AuAlSSe (I212121)
functional: HSE06 hybrid DFT
energy of formation: -0.64 eV per atom

PdNiP (P-62m)
functional: DFT (PBEsol)
remark: without LO-TO splitting
top optical phonon: 346 cm⁻¹

BN (Fmm2), +3.6% shear strain between [001] and [010]
functional: GLLB-SC
calculated smallest direct gap: 7.296 eV
observed: BN (hexagonal (h-BN), P63/mmc): smallest direct gap 6.45 eV (film, doped, 300 K, photocurrent excitation spectroscopy)

tetragonal Ti₃Co₂Cu (P4/mmm, #123)
functional: PET-OMat-S (machine-learned potential)
volume: 13.6 Å³ per atom